Calculated properties

According to PET-MAD-S 1.6 (machine-learned potential), delta′-niobium mononitride in P6_3/mmc has a volume of 10.7 Å³ per atom. Experiment gives it a volume of 10.55 Å³/atom (diffraction).
According to GGA-PBEsol, L10 iron palladium in P4/mmm (↑↓↑↓ spin stacking of (100) planes) has a volume of 13.2 Å³ per atom.
At the PET-MAD-S 1.6 (machine-learned potential) level, SnPbSSe in R3m shows a volume of 27.1 Å³ per atom.
At the PET-OMat-S (machine-learned potential) level, RuCoNiSi6 in Imm2 (at 8 GPa) shows a volume of 13.2 Å³ per atom.
At the PET-OMAD-S+D3(BJ) (machine-learned potential) level, CdZnGe4O10 in Amm2 (under biaxial strain of -2.4% in the (001) plane) (remark: doubtful: it relaxed to a cell whose proportions differ from the given one's by over 8%) shows a volume of 10.9 Å³ per atom.
According to Tersoff (force field), wurtzite SiGe (+2.4% axial strain in the [11-20] direction) has a volume of 21.6 Å³ per atom.
At the PBEsol+D3(BJ) level, cubic cesium lead trifluoride in Pm-3m shows a volume of 21.9 Å³ per atom. Experimentally, it has a volume of 21.77 Å³/atom (diffraction).
According to r²SCAN, La2LuAlO6 in C2/m has a volume of 12.8 Å³ per atom.
According to MACE-MPA-0 (machine-learned potential), Li4Mg in C2/m (under biaxial strain of +3% in the (001) plane) has a volume of 21.4 Å³ per atom.
According to PBE+D3(BJ), CdSSe4 in Pmn2_1 (+1.6% axial strain in the [100] direction) has a volume of 31.3 Å³ per atom.
At the SevenNet-0 (machine-learned potential) level, TaCrN2 in P-6 shows a volume of 10.5 Å³ per atom.
At the r²SCAN level, Sn2S3Se in Imm2 (under biaxial strain of -0.75% in the (001) plane) shows a volume of 24.3 Å³ per atom.
At the GGA-PBEsol level, cubic lanthanum aluminum oxide in Pm-3m (under biaxial strain of +0.5% in the (001) plane) shows a volume of 10.8 Å³ per atom. Experiment gives unstrained LaAlO3 (Pm-3m) a volume of 11.11 Å³/atom (diffraction).
At the SevenNet-l3i5 (machine-learned potential) level, wurtzite lithium fluoride (at 6 GPa) shows a volume of 9.1 Å³ per atom. As measured, LiF (Fm-3m) at ambient pressure has a volume of 8.17 Å³/atom (diffraction).
At the GGA-PBE level, TiNbCN in R3m shows a volume of 10.5 Å³ per atom.
At the MACE-MPA-0 (machine-learned potential) level, Fe3NiB2 in Fmm2 (-1% axial strain in the [001] direction) shows a volume of 8.9 Å³ per atom.